Calculated properties

The (0001) surface of ScZn3 [P63/mmc] (6.5 Å film) was studied in DFT (PBEsol), where its WF equals 3.9 eV.
The (1 1 1) face of face-centered cubic Ru (film 4.4 angstroms in thickness) was studied in DFT (PBE), where its WF equals 5.0 eV. When Ru (P63/mmc) is measured, the work function is 4.52 eV (mean of literature values, surface cleanliness less certain).
The (11-20) face of hexagonal FeSe (film 3.8 angstroms in thickness) was studied in DFT (PBE), where its WF equals 5.3 eV. As measured, FeSe (P4/nmm) has a work function of 5.05 eV (on the (001) face, by laser photoemission, on a cleaved crystal).
Within optB86b-vdW, the (0001) face of La3Y [P6_3/mmc] (film 12.0 angstroms in thickness) is found to have a WF of 3.4 eV.
The (0001) surface of hcp Rh [P63/mmc] (13.2 Å film) was studied in DFT (PBE), where its WF equals 5.2 eV. Experimentally, Rh (fcc, Fm-3m) has a work function of 4.98 eV (298 K).
The (1 1 0) face of PdNiSi2 [Pmm2] (film 4.6 angstroms in thickness) was studied in DFT-LDA, where its WF equals 5.1 eV.
The (1 1 0) face of LiCrRu2 [Fm-3m] (film 6.2 angstroms in thickness) was studied in DFT-LDA (remark: doubtful), where its WF equals 4.2 eV.
The (1 0 0) face of HfZrSiGe [Pmn2_1] (film 3.8 angstroms in thickness) was studied in DFT (PBE), where its WF equals 4.0 eV.